{"compound": "La1 Na1 O6 Zr2", "space_group": "Pmma", "system": "Pmma-ordered, unlike-pair fraction 33%", "method": "SevenNet-0+D3(BJ) (machine-learned potential)", "E_form [eV per atom]": -3.25}
{"compound": "Cd4 Hg1 S3 Se2", "space_group": "Cm", "system": "fixed HgZn₄S₃Se₂ cell", "method": "DFT-LDA", "calculated smallest direct gap [eV]": 0.411}
{"compound": "Ge1 Hf2 Si1 Te8", "space_group": "Pmmm", "method": "PET-OMat-S (machine-learned potential)", "remark": "without LO-TO splitting", "highest-frequency Γ mode without LO–TO splitting [cm-1]": 256}
{"compound": "Ag2GaAlO4", "space_group": "P-6m2", "system": "-0.8% biaxial strain in the (10-10) plane", "method": "PET-OMat-S (machine-learned potential)", "strain-induced change in total energy [meV/atom]": 1.743, "average of the two in-plane principal stresses (tension taken as positive) [GPa]": -2.950}
{"compound": "InAlP2", "space_group": "P-4m2", "system": "-0.8% biaxial strain in the (001) plane", "method": "DFT (PBE)", "lattice parameter a [angstrom]": 4.011, "lattice parameter c [angstrom]": 5.774, "density [g/cm^3]": 3.643, "⟨dNN⟩ [angstrom]": 2.436, "shortest bond length from P to its first coordination sphere [angstrom]": 2.398, "maximum first-shell P–neighbour separation r_max [angstrom]": 2.548}
{"compound": "BaFeO3", "space_group": "Pm-3m", "system": "spins ferromagnetic", "method": "DFT (PBEsol)", "E_form [eV per atom]": -2.03}
{"compound": "ScAlO3", "space_group": "I4/mcm", "system": "at 16 GPa", "method": "DFT (PBEsol)", "lattice parameter a [angstrom]": 4.964, "lattice parameter c [angstrom]": 7.086, "density [g/cm^3]": 4.563, "⟨dNN⟩ [angstrom]": 1.873, "experiment": "ScAlO3 (perovskite, Pnma) at ambient pressure: density 4.28 g/cm³"}
{"compound": "Mo1 S4 W1", "space_group": "Pm", "system": "+1% (001) biaxial strain, out-of-plane dimension fixed", "method": "DFT (r2SCAN)", "calculated energy gap [eV]": 0.90, "experiment": "unstrained Mo1 S4 W1 (alloy, P63/mmc): band gap 1.4 eV (photoluminescence at ambient conditions)"}
{"compound": "Cs2AgInBr3Cl3", "space_group": "Cmmm", "method": "DFT (r2SCAN)", "volume per atom [Å³ per atom]": 32.2}
{"compound": "Bi2 Ge1 Te4", "system": "free-standing 2D crystal", "method": "DFT (PBEsol)", "remark": "doubtful", "CBM depth below vacuum [eV]": 4.43}
{"compound": "vaesite (nickel disulfide)", "system": "under biaxial strain of +2% in the (001) plane", "method": "DFT-LDA", "electronic DOS in a window of about ±0.4 eV centered on the Fermi energy [states/eV per atom]": 0.693, "strain-induced change in total energy [meV/atom]": 6.721, "average of the two in-plane principal stresses (tension taken as positive) [GPa]": 3.877}
{"compound": "AgTlSe", "space_group": "Pnma", "system": "on the lattice of AgTlTe", "method": "DFT (r2SCAN)", "⟨dNN⟩ [angstrom]": 2.925, "⟨dNN⟩ (Se site, 4-fold coordination) [angstrom]": 2.918}
{"compound": "Al1 Cu2 Ir1", "space_group": "R3m", "system": "external pressure of 2.5 GPa", "method": "DFT (r2SCAN)", "lattice parameter a [angstrom]": 4.104, "lattice parameter c [angstrom]": 20.74, "density [g/cm^3]": 11.40, "⟨dNN⟩ [angstrom]": 2.458}
{"compound": "zirconium germanate", "space_group": "I-4m2", "method": "DFT (r2SCAN)", "lowest optical-branch frequency at the BZ center (negative for an imaginary mode) [cm-1]": 163.5}
{"compound": "Ag1 Br4 Cu3", "space_group": "P-43m", "system": "under biaxial strain of -1% in the (001) plane", "method": "GFN1-xTB (tight binding)", "strain-induced change in total energy [meV/atom]": 0.504, "average of the two in-plane principal stresses (tension taken as positive) [GPa]": -0.310}
{"compound": "C1 Mo2 N3 Nb2", "space_group": "I4/mmm", "system": "external pressure of 10 GPa", "method": "DFT (r2SCAN)", "electronic DOS in a window of about ±0.2 eV centered on the Fermi energy [states/eV per atom]": 0.544}
{"compound": "Ti1 W1", "space_group": "Pm-3m", "system": "[111] axis strained uniaxially by +1.2%", "method": "DFT (PBE)", "remark": "without LO-TO splitting", "highest-frequency Γ mode without LO–TO splitting [cm-1]": 239}
{"compound": "Al2 Nb1 O8 Ta1", "space_group": "Cm", "system": "under biaxial strain of +0.75% in the (001) plane", "method": "WC", "calculated energy gap [eV]": 3.53}
{"compound": "antiperovskite Mn₃GaC", "method": "DFT (PBEsol)", "magnetic moment per atom [μB/atom]": 0.78, "experiment": "saturation moment per atom 0.6622 μB (powder, in a saturating field, 4.2 K, high-field magnetisation)"}
{"compound": "B2 YZn", "space_group": "Pm-3m", "method": "DFT (PBEsol)", "bulk modulus B [GPa]": 67, "experiment": "bulk modulus 62 GPa"}
{"compound": "H1 Li1 Nb2 O6", "space_group": "R3", "system": "external pressure of 3 GPa", "method": "DFT (PBE)", "remark": "doubtful", "effective mass of electrons [m_0]": 1.59}
{"compound": "matlockite-type SrFBr", "space_group": "P4/nmm", "system": "+3.6% shear strain between [001] and [110]", "method": "DFT (PBEsol)", "lowest optical-branch frequency at the BZ center (negative for an imaginary mode) [cm-1]": 89.66, "average ε∞": 3.330, "isotropically averaged refractive index n(λ → ∞)": 1.825, "experiment": "unstrained SrFBr (P4/nmm): refractive index 1.711 (powder, at 589 nm, along c, grain immersion in white light)"}
{"compound": "S1 Te1 W1", "system": "free-standing 2D crystal", "method": "DFT (PBEsol)", "remark": "doubtful", "CBM depth below vacuum [eV]": 3.91}
{"compound": "Pd3Ni3In2Sb2", "space_group": "Pmm2", "method": "PET-OMat-S (machine-learned potential)", "E_form [eV per atom]": -0.22}
{"compound": "C1 N1 Nb1 Ti1", "space_group": "P4/mmm", "method": "DFT (PBEsol)", "volume per atom [Å³ per atom]": 10.2}
{"compound": "BaPbZr2O6", "space_group": "Cm", "method": "DFT (PBE)", "effective mass of electrons [m_0]": 0.66}
{"compound": "P1 S1 Te2 Y2", "space_group": "P-3m1", "method": "DFT (PBEsol)", "electronic DOS in a window of about ±0.2 eV centered on the Fermi energy [states/eV per atom]": 0.950}
{"compound": "KBr", "space_group": "Fm-3m", "system": "on the lattice of RbBr", "method": "PET-OMat-S+D3(BJ) (machine-learned potential)", "remark": "without LO-TO splitting", "highest-frequency Γ mode without LO–TO splitting [cm-1]": 80, "experiment": "KBr (Fm-3m): highest zone-centre phonon 115 cm⁻¹ (film, far-infrared transmission)"}
{"compound": "palladium", "method": "DFT (PBEsol)", "bulk modulus B [GPa]": 204, "experiment": "bulk modulus 180.8 GPa (fcc)"}
{"compound": "bismuth monotelluride", "space_group": "F-43m", "method": "PBE+D3", "volume per atom [Å³ per atom]": 46.4, "experiment": "BiTe (P-3m1): volume 33.89 Å³/atom (diffraction)"}
{"compound": "hafnium titanate", "space_group": "P-4m2", "system": "fixed HfZrO₄ cell", "method": "DFT (PBE)", "remark": "without LO-TO splitting", "highest-frequency Γ mode without LO–TO splitting [cm-1]": 610}
{"compound": "Mg2Zn3O5", "space_group": "Cm", "system": "-1.2% biaxial strain in the (001) plane", "method": "DFT (r2SCAN)", "calculated smallest direct gap [eV]": 2.083, "experiment": "Zn0.6Mg0.4O (alloy, wurtzite, P63mc): optical gap 4.35 eV (film, 298 K, direct-gap plot, excitonic edge, barrier layer, optical transmittance)"}